Calculated properties

At the HSE06@PBE level, Mg2PI [P3m1] shows a calculated direct band gap of 1.991 eV.

According to GFN1-xTB (tight binding), ZrTi3O8 [P-4m2] (+2.4% biaxial strain in the (001) plane, other dimensions held) has a calculated direct band gap of 1.648 eV.

According to HSE06, ordered Zr<sub>0.5</sub>Ti<sub>0.5</sub>SSe [No. 156] (under biaxial strain of -2% in the (0001) plane) (remark: doubtful: the gap is so narrow that the bands may be crossed or inverted) has a calculated direct band gap of 0.680 eV.

According to HSE06@PBE, NaBiS<sub>2</sub> [No. 166] has a calculated direct band gap of 2.224 eV. Experimentally, NaBiS2 (alloy, Fm-3m) has a band gap of 1.4 eV (nanostructure, optical absorption).

At the GLLB-SC level, ordered ZnS<sub>0.5</sub>Te<sub>0.5</sub> [No. 115] ((110) biaxial strain, ε<sub>∥</sub> = -2.25%, ε<sub>⊥</sub> = 0) shows a calculated direct band gap of 1.785 eV.

At the PBE0 level, Sc4InN5 [Immm] (-1.2% uniaxial strain along [001]) shows a calculated direct band gap of 2.624 eV.

According to r2SCAN+D4, CsCaH3 [Pm-3m] (+2% biaxial strain in the (111) plane, other dimensions held) has a calculated direct band gap of 3.641 eV.

According to PBEsol, HfSi3O8 [R3m] (remark: doubtful) has a calculated direct band gap of 4.560 eV.

According to PBE+D3(BJ), BiSbSeTe<sub>2</sub> [No. 160] (remark: doubtful: the gap is so narrow that the bands may be crossed or inverted) has a calculated direct band gap of 0.140 eV.

At the r2SCAN level, ordered Mg<sub>1.5</sub>Zn<sub>0.5</sub>SiO<sub>4</sub> [No. 166] (under biaxial strain of +2.4% in the (0001) plane) shows a calculated direct band gap of 3.772 eV.

According to r2SCAN, GaSc<sub>2</sub>N<sub>3</sub> [No. 164] has a calculated direct band gap of 2.383 eV.

According to PBEsol, Y<sub>2</sub>O<sub>2</sub>Te [No. 139] has a calculated direct band gap of 2.223 eV.

At the PBEsol level, ferroelectric orthorhombic ZrO<sub>2</sub> (under biaxial strain of +1% in the (100) plane) shows a calculated direct band gap of 3.935 eV. Experimentally, unstrained ZrO2 (monoclinic, P21/c) has a smallest direct gap of 5.3 eV (electron energy loss spectroscopy).

At the HSE06 level, ScInGa<sub>2</sub>O<sub>6</sub> [No. 164] shows a calculated direct band gap of 3.973 eV.

At the vdW-DF-C09 level, SnGeBi4S8 [C2/m] shows a calculated direct band gap of 0.331 eV.

According to PBE, Ruddlesden-Popper Sr<sub>2</sub>HfO<sub>4</sub> (at 4 GPa) has a calculated direct band gap of 3.938 eV.